DFT results

Within vdW-DF2, cubic diamond (carbon) is found to have an average volume per atom of 6 Å³/atom. In the lab, it shows a volume of 5.67 Å³/atom (303 K, diffraction).

gamma-sodium ferrite was studied in LDA, where its calculated minimum direct band gap equals 1.207 eV.

ZnAg [Pm-3m] (with the lattice vectors of CuZn) was studied in LDA, where its stiffness matrix element C44 equals 195.0 GPa and its Poisson's ratio (Hill) equals 0.393.

Within PBEsol, cubic BaSnO3 [Pm-3m] (+2% biaxial strain in the (111) plane, other dimensions held) is found to have an average nearest-neighbor distance ⟨d_NN⟩ of 2.258 Å, a minimum distance from Sn to its nearest neighbors of 2.089 Å and a longest Sn–neighbour distance in the first coordination sphere of 2.089 Å.

Within MACE-MPA-0 (machine-learned potential), AlGaInN3 [P3m1] (remark: without LO-TO splitting) is found to have a highest-frequency Γ mode without LO–TO splitting of 719 cm-1.

Within r2SCAN, Ti2ZrBa3O9 [Pmm2] (under +2.25% shear between [100] and [010]) (remark: doubtful: the cell may not be fully relaxed) is found to have an electron effective mass m* of 0.81 mₑ.

Within PBE+D3(BJ), BaI2 [P-62m] is found to have a low-frequency dielectric constant of 13.

B5P3As2 [R3m] was studied in GFN1-xTB (tight binding), where its speed of sound (shear waves, polycrystal) equals 5.792 km s⁻¹ and its θ_D from elastic constants equals 820.2 K.

Al6GaYO12 [P1] (with the lattice vectors of YInAl6O12) was studied in HSE03, where its calculated minimum direct band gap equals 5.097 eV.

SnSiO4 [P21] was studied in SevenNet-0 (machine-learned potential), where its Hill shear modulus equals 15.33 GPa, its E_VRH equals 36.52 GPa, its Poisson's ratio (Hill) equals 0.191, its v_L (polycrystal) equals 3.549 km s⁻¹, its speed of sound (shear waves, polycrystal) equals 2.194 km s⁻¹ and its θ_D from elastic constants equals 273.3 K.

NiAgZr2 [P4/mmm] was studied in EAM (force field) (remark: doubtful: it relaxed to a cell whose proportions differ from the given one's by over 8%), where its stiffness matrix element C44 equals 66.39 GPa, its Poisson's ratio (Hill) equals 0.346, its v_L (polycrystal) equals 4.637 km s⁻¹, its speed of sound (shear waves, polycrystal) equals 2.252 km s⁻¹ and its θ_D from elastic constants equals 286.6 K.

Within PBE, Ti2BaSrO6 [P4/mmm] is found to have a calculated band gap of 1.8 eV. Experimentally, Ba0.5Sr0.5TiO3 (alloy, Pm-3m) has an optical gap of 3.96 eV (film).

Within PET-OMAD-S+D3(BJ) (machine-learned potential), Sn2Pt2S7Se [P3m1] (remark: doubtful: it relaxed to a cell whose proportions differ from the given one's by over 8%) is found to have an average volume per atom of 19 Å³/atom.

AlMoCoTi [F-43m] was studied in PBEsol, where its electronic DOS in a window of about ±0.2 eV centered on the Fermi energy equals 1.173 states/eV per atom, its spin polarisation near the Fermi level equals -9.52 % and its largest local magnetic moment (spin contribution) equals 1.276 μ_B.

Within WC, ordered Mg0.5Hg0.5Te [P3m1] is found to have a harmonic average of the effective mass of holes over crystal directions of 0.154 mₑ, a Hill shear modulus of 11.12 GPa, an E_VRH of 30.41 GPa, a stiffness matrix element C11 of 55.26 GPa and a stiffness matrix element C12 of 32.60 GPa.

ordered TiSi0.5Ge0.5 [Pmmm] (-1.5% biaxial strain parallel to (001)) was studied in PBEsol, where its average volume per atom equals 15 Å³/atom.